First-principles data

monoclinic MnPS$_{3}$ (manganese thiophosphate) [C2/m]; r²SCAN+rVV10; cohesive energy (E$_{c}$): 3.92 eV/atom
claudetite (diarsenic trioxide), after r2SCAN+rVV10 structural relaxation; LC-ωPBE; calculated smallest direct gap: 10.47 eV; vs experimental value: band gap 4.0 eV (monoclinic)
GaN (gallium(III) nitride); HSE06+D3; elastic stiffness coefficient c$_{33}$: 414 GPa; elastic stiffness coefficient c$_{44}$: 100 GPa; elastic stiffness coefficient c$_{66}$: 117 GPa; vs experimental value: C33 398 GPa (wurtzite), C44 105 GPa (wurtzite), C66 118 GPa (wurtzite, single crystal, GaN substrate)
hcp Cd [P63/mmc]; DFT (r2SCAN); longitudinal wave velocity v$_{l}$: 3.08 km/s; transverse acoustic velocity: 1.65 km/s; Θ$_{D}$: 187 K; vs experimental value: longitudinal speed of sound 2.78 km/s (bulk (plate) velocity), transverse speed of sound 1.5 km/s (polycrystal, 293 K), Debye temperature 209 K (calorimetric, low-temperature limit)
thenardite-type silver(I) sulfate; HSEsol; cell length a: 5.623 Å; b: 10.776 Å; c: 12.393 Å; vs experimental value: a = 5.82 Å (oF56, on the paper's own axes)
orthorhombic CuSe$_{3}$Br [Pmna]; r²SCAN+rVV10; bulk modulus: 25 GPa
PbCu2O2 [C2/c]; r²SCAN+rVV10; cohesive energy (E$_{c}$): 4.22 eV/atom
NaSi3BO8 [P-1]; r²SCAN+D4; cell length a: 6.801 Å; b: 7.163 Å; c: 7.416 Å; α: 115.62 degrees; unit cell parameter beta: 100.59 degrees; unit-cell parameter γ: 106.98 degrees; vs experimental value: a = 7.839, b = 12.373, c = 6.807 Å (triclinic feldspar, B ordered in T1o, single crystal, 300 K, C-1 setting, single-crystal X-ray diffraction, on the paper's own axes)